Calculated properties

GaP with 40% GaAs, doped with 10^19.24 cm⁻³ Be, grown at 1000 °C with anion share 0.8 and 10^−2 bar of hydrogen, annealed at 500 °C by r²SCAN (remark: in holes, at the solubility limit) → log10 of the doping limit per cubic centimeter 20.09
Sr3In2O5Br2 (space group I4/mmm, no. 139) by r²SCAN+rVV10 → ΔHf -2.43 eV atom⁻¹
tetragonal yttrium niobate by BEEF-vdW → net spin moment 0.00 μB per atom
hexagonal magnesium diboride by PBE → ΔHf -0.13 eV atom⁻¹; vs measured: formation enthalpy = -51.5 kJ/mol, or -0.178 eV/atom (calorimetry)
(0001) Tl2Si4O9 surface (space group P-3, no. 147) by r2SCAN → E_surf 0.14 J/m²
(101) Zr11Te8 surface (space group P2/m, no. 10) by r²SCAN+rVV10 → workfunction 3.85 eV
CaSi2B2O8 (space group Pnma) by DD-r²SCANH → difference between the lowest direct and fundamental band gaps (E_dir − Eg) in DD-r2SCANH 0.00 eV
Sr2Pt2In (space group Immm), (001) surface by PBE → E_surf 0.58 J/m²
thorium monotelluride (ThTe) (space group Pm-3m, no. 221), (110) facet by PBE → E_surf 0.85 J/m²
GaSnO3Cl (space group R-3, no. 148) by r²SCAN+rVV10 → DOS effective mass of electrons mde 0.54 m_e, effective electron mass mn* in the direction of lowest mass 0.36 m_e, heaviest principal electron mass 1.45 m_e, vertical energy gap from the conduction band edge to the next band up 2.78 eV, hole DOS mass 24.79 m_e, effective hole mass mh* along the direction of smallest mass 9.94 m_e
Y3Si5 contact to 3 × 10²⁰ cm⁻³ doped Si by PBEsol → work of separation (WoS) 2.84 J/m²
US2O9 (space group P-1) by HSE06 → computed band gap 4.74 eV